When a 2D slab of ZrTiSe2Te2 [Pm, #6] (2L) is calculated with r²SCAN (remark: doubtful), the density of states within about 0.2 eV of the Fermi energy is 0.247 states/eV per atom.
When the (100) surface of HfZrTi2O8 [I-4m2] (10.2 Å film) is calculated with GGA-PBEsol (remark: doubtful: it includes the strain energy of another functional's geometry), the surface energy γ is 0.8 J/m2.
When the (11-20) surface of Al2PAs [R3m] (11.9 Å film) is calculated with TPSS, the IP is 5.6 eV.
We ran SevenNet-0 (machine-learned potential) on SnSiO4 [C2221] (remark: without LO-TO splitting) and found that its ω_max(Γ) is 1011 cm^-1.
When Ge3CSi6 [Cm, #8] is calculated with AM05 (remark: doubtful: it includes the strain energy of another functional's geometry), the heat of formation is 0.2 eV per atom.
We ran r²SCAN on a 2D slab of ordered Mo0.5W0.5Te2 and found that its calculated bandgap is 1.1 eV.
We ran r²SCAN on a neutral S vacancy in GeSSe [P-3m1] (54-atom cell, from the pure elements) (remark: doubtful: it includes the strain energy of another functional's geometry) and found that its defect formation energy is 1.2 eV.
We ran GGA-PBEsol on a neutral Bi interstitial (Bi_i) in CaMg2Bi2 [P-3m1, #164] (30 atoms per supercell, pure elements as reference) and found that its defect formation energy is 2.2 eV.
When a sheet of Sb2Se2Te [R-3m] (1 layer) is calculated with SevenNet-l3i5+D3(BJ) (machine-learned potential), the cleaving energy is 0.4 J/m2.
In the lab, Rb2PdC2 (P-3m1) shows an optical gap of 2.77 eV (at the absorption edge's inflection point, at an unstated temperature, by diffuse reflectance, on a powder). When Rb2PdC2 [P-3m1] is calculated with GGA-PBEsol, the calculated bandgap is 1.5 eV.
We ran LAK on a 2D slab of SnSSe [P3m1, #156] (4L) (remark: doubtful) and found that its electron affinity χ is 5.4 eV.
When a Mo substitutional on W (Mo_W) in 2H-WS2 (+2.4% (0001) epitaxial strain, dopant fraction 1/8) is calculated with PBE+D3(BJ), the lattice parameter along the a axis is 3.229 Å, the c-axis length is 12.02 Å, the doped-site bond distance d_avg, averaged over the 6 nearest neighbours is 2.424 Å and the ΔV/V (per-atom volumes) is -0.083 %.